Calculated properties

When KBiOF2 (P4/nmm) is calculated with HSE06 hybrid DFT, the calculated minimum vertical gap between the valence and conduction bands is 5.04 eV.
We ran HSE06 hybrid DFT on KBiTi2O6 (I4mm) and found that its calculated minimum vertical gap between the valence and conduction bands is 4.18 eV. When K0.5Bi0.5TiO3 (alloy, P4mm) is measured, the optical gap is 3.01 eV (ceramic, direct-gap Tauc plot, UV-visible Tauc plot).
We ran HSE06 hybrid DFT on Bi2MoO6 (Fmm2) and found that its calculated minimum vertical gap between the valence and conduction bands is 3.87 eV, its calculated density is 7.81 g/cm^3 and its decomposition energy (negative if stable) is 13 meV atom⁻¹. Measurements on Bi2MoO6 (γ'', orthorhombic, metastable) find a density of 7.85 g/cm³ (X-ray density).
When CsAuSe$_2$ (C2/c, no. 15) is calculated with HSE06 hybrid DFT, the calculated minimum vertical gap between the valence and conduction bands is 1.72 eV.
We ran HSE06 hybrid DFT on Li2PbO2 (Fdd2) and found that its calculated minimum vertical gap between the valence and conduction bands is 3.65 eV, its calculated density is 6.30 g/cm^3 and its decomposition energy (negative if stable) is 154 meV atom⁻¹.
We ran HSE06 hybrid DFT on ZnWO$_2$Cl$_4$ (Cm, no. 8) and found that its calculated minimum vertical gap between the valence and conduction bands is 2.81 eV.
We ran r2SCAN meta-GGA on Pb$_4$Al$_2$O$_7$ (P-3m1, no. 164) and found that its calculated minimum vertical gap between the valence and conduction bands is 2.97 eV.
When CaLu$_2$O$_4$ (Pnma, no. 62) is calculated with HSE06 hybrid DFT, the calculated minimum vertical gap between the valence and conduction bands is 5.35 eV.
We ran HSE06+D3 on C$_4$H$_7$N$_5$ (Cm, no. 8) and found that its calculated minimum vertical gap between the valence and conduction bands is 4.80 eV, its calculated density is 1.42 g/cm^3 and its decomposition energy (negative if stable) is 72 meV atom⁻¹.
When LiOH (lithium hydroxide) (P4/nmm, no. 129) is calculated with HSE06 hybrid DFT, the calculated minimum vertical gap between the valence and conduction bands is 5.94 eV.
We ran HSE06 hybrid DFT on CaZnBeN$_2$ (Fmmm, no. 69) and found that its calculated minimum vertical gap between the valence and conduction bands is 3.27 eV.
We ran r2SCAN meta-GGA on LiLuF4 (I41/amd) and found that its calculated minimum vertical gap between the valence and conduction bands is 7.66 eV. When LiLuF4 (scheelite, I41/a) is measured, the band gap is 10.4 eV (single crystal).
We ran HSE06+D3 on Cd$_5$S$_4$Br$_2$ (P-4m2, no. 115) and found that its calculated minimum vertical gap between the valence and conduction bands is 2.53 eV, its calculated density is 4.83 g/cm^3 and its decomposition energy (negative if stable) is 21 meV atom⁻¹.
We ran HSE06 hybrid DFT on Na$_2$LiSbS$_4$ (I-42m, no. 121) and found that its calculated minimum vertical gap between the valence and conduction bands is 3.22 eV.
When Cs$_2$MnVBr$_6$ (Fm-3m, no. 225) is calculated with HSE06 hybrid DFT, the calculated minimum vertical gap between the valence and conduction bands is 3.08 eV and the calculated density is 4.49 g/cm^3.
We ran HSE06 hybrid DFT on K$_2$BrCl (R-3m, no. 166) and found that its calculated minimum vertical gap between the valence and conduction bands is 5.87 eV.
We ran HSE06 hybrid DFT on Sr$_2$AuAs (Fm-3m, no. 225) and found that its calculated minimum vertical gap between the valence and conduction bands is 1.06 eV, its calculated density is 6.66 g/cm^3 and its decomposition energy (negative if stable) is 48 meV atom⁻¹.
We ran HSE06 hybrid DFT on MgBe$_2$Br$_6$ (Pmm2, no. 25) and found that its calculated minimum vertical gap between the valence and conduction bands is 5.20 eV.
We ran r2SCAN meta-GGA on Ag3Ir(CN)6 (C2/m) and found that its calculated minimum vertical gap between the valence and conduction bands is 3.84 eV.
When BaNH (R3m) is calculated with HSE06 hybrid DFT, the calculated minimum vertical gap between the valence and conduction bands is 2.47 eV.
We ran r2SCAN meta-GGA on Sc2Ga3N5 (P3m1) and found that its calculated minimum vertical gap between the valence and conduction bands is 2.19 eV.
We ran HSE06 hybrid DFT on Li$_2$GaAlO$_4$ (Pc, no. 7) and found that its calculated minimum vertical gap between the valence and conduction bands is 6.07 eV.
When Li$_2$MgO$_2$ (P-3m1, no. 164) is calculated with HSE06 hybrid DFT, the calculated minimum vertical gap between the valence and conduction bands is 6.88 eV.
We ran r2SCAN meta-GGA on RaSeO$_4$ (I4$_1$/a, no. 88) and found that its calculated minimum vertical gap between the valence and conduction bands is 4.59 eV.
When Zr$_2$Te$_3$Cl$_8$ (C2, no. 5) is calculated with HSE06+D3, the calculated minimum vertical gap between the valence and conduction bands is 1.74 eV, the calculated density is 3.54 g/cm^3 and the decomposition energy (negative if stable) is 80 meV atom⁻¹.
When Li$_3$AlF$_6$ (lithium hexafluoroaluminate) (R3, no. 146) is calculated with HSE06 hybrid DFT, the calculated minimum vertical gap between the valence and conduction bands is 10.98 eV.
We ran r²SCAN+rVV10 on CsGdS$_2$ (R-3m, no. 166) and found that its calculated minimum vertical gap between the valence and conduction bands is 2.47 eV.
When NaAsS$_2$ (C2/c, no. 15) is calculated with HSE06 hybrid DFT, the calculated minimum vertical gap between the valence and conduction bands is 2.21 eV. Experiment gives NaAsS2 (P21/c) a band gap of 2.23 eV.
We ran HSE06 hybrid DFT on Sr$_2$NBr (strontium nitride bromide) (R-3m, no. 166) and found that its calculated minimum vertical gap between the valence and conduction bands is 2.91 eV.
When Sr$_7$W$_4$O$_{19}$ (C2/m, no. 12) (no spin) is calculated with r2SCAN meta-GGA, the calculated minimum vertical gap between the valence and conduction bands is 3.23 eV.
We ran r2SCAN meta-GGA on Cs$_2$Pd (P6$_3$/mmc, no. 194) and found that its calculated minimum vertical gap between the valence and conduction bands is 1.42 eV.
When LiSr$_2$NCl$_2$ (P-3m1, no. 164) is calculated with HSE06 hybrid DFT, the calculated minimum vertical gap between the valence and conduction bands is 3.21 eV.